First-principles data

formula	symmetry	case	lab value	theory	remark	computed band gap [eV]
monoclinic hafnium dioxide	-	on the r2SCAN structure	band gap = 5.9 eV	QSGW with the vertex	-	6.93
Nb₃Se₅Cl₇	P2₁/m	on the r2SCAN+rVV10 structure	band gap = 1.49 eV (monoclinic, 300 K)	PBE0	it relaxed far from the starting structure	2.73
Cs2NaBiCl6	Fm-3m	on the r2SCAN+rVV10 structure	optical gap = 3.1 eV (powder, diffuse reflectance)	HSE	-	4.69
BiCdO₂Cl	P2₁/m	-	-	r2SCAN0	-	5.15
β-NaFeO2-type lithium gallium sulfide	-	-	band gap = 4.15 eV (orthorhombic Pna21, single crystal, optical absorption)	r2SCAN0	-	5.35
BaAg₂SnS₄	I222	-	band gap = 1.88 eV (orthorhombic, single crystal)	r2SCAN+rVV10, corrected for spin-orbit coupling	-	0.71
tetragonal sodium tetrathiophosphate	-	-	band gap = 4.05 eV (powder, UV-vis diffuse reflectance)	PBE+D3	-	2.12
orthorhombic germanium monoselenide	-	-	band gap = 1.2 eV (optical)	r2SCAN-L	-	1.08